DFT results

## AgCuCl4 (P-1)
r²SCAN+D4 results
atomic volume: 22.4 Å³/atom

## Pd3Sb (I-4)
r²SCAN results
atomic volume: 17.0 Å³/atom

## CsTiF<sub>4</sub> (P4/nmm, no. 129)
r²SCAN+U results
atomic volume: 17.2 Å³/atom
measured: volume = 16.91 Å³/atom (diffraction)

## Na<sub>2</sub>Li<sub>6</sub>PtO<sub>6</sub> (R-3, no. 148)
r²SCAN results
atomic volume: 9.1 Å³/atom

## Mo<sub>2</sub>Re<sub>2</sub>C<sub>3</sub> (P6<sub>3</sub>/mmc, no. 194)
PBE results
atomic volume: 10.9 Å³/atom

## Ag<sub>2</sub>HgI<sub>4</sub> (I-4, no. 82)
r²SCAN+D4 results
atomic volume: 37.0 Å³/atom
measured: volume = 36.01 Å³/atom (diffraction)

## TiAuAl (P6<sub>3</sub>/mmc, no. 194), NSP calculation
r²SCAN results
atomic volume: 16.2 Å³/atom

## AgAlS<sub>2</sub> (P3m1, no. 156)
r²SCAN+rVV10 results
atomic volume: 18.1 Å³/atom
measured: volume = 18.14 Å³/atom (diffraction)

## Rb3HgF5 (C2/c)
r²SCAN+rVV10 results
atomic volume: 19.1 Å³/atom

## TiNiAl (P-62m, no. 189)
r²SCAN results
atomic volume: 13.9 Å³/atom

## EuCuF<sub>4</sub> (I4/mcm, no. 140)
r²SCAN results
atomic volume: 13.8 Å³/atom

## LiYTe<sub>2</sub> (R-3m, no. 166)
r²SCAN results
atomic volume: 29.0 Å³/atom

## MgSn<sub>7</sub> (Fm-3m, no. 225)
PBE results
atomic volume: 27.2 Å³/atom

## WMoF<sub>6</sub> (P2/c, no. 13)
r²SCAN results
atomic volume: 14.2 Å³/atom

## LaZrSn (I4/mmm)
r²SCAN results
atomic volume: 29.4 Å³/atom

## K2CoMn2S4 (C222)
r²SCAN+rVV10 results
atomic volume: 22.2 Å³/atom

## GdAlBr (P-3m1, no. 164)
r²SCAN+rVV10 results
atomic volume: 27.4 Å³/atom

## BaGe2 (P63mc)
r²SCAN results
atomic volume: 30.7 Å³/atom
measured: BaGe2 (I41/amd): volume = 27.93 Å³/atom (diffraction)

## CsCl-type PrZn
r²SCAN results
atomic volume: 25.3 Å³/atom
measured: volume = 25.00 Å³/atom (diffraction)

## Mn<sub>2</sub>V<sub>3</sub>O<sub>8</sub> (R-3m, no. 166)
r²SCAN results
atomic volume: 11.1 Å³/atom

## FeSbSe (P2<sub>1</sub>/c, no. 14)
r²SCAN+rVV10 results
atomic volume: 17.8 Å³/atom

## KAgMn3Se4 (Cmm2)
r²SCAN+rVV10 results
atomic volume: 26.9 Å³/atom

## RbKTe (P4/nmm, no. 129)
r²SCAN+rVV10 results
atomic volume: 43.2 Å³/atom

## Rb<sub>2</sub>LiAlF<sub>6</sub> (P-3m1, no. 164)
r²SCAN results
atomic volume: 14.6 Å³/atom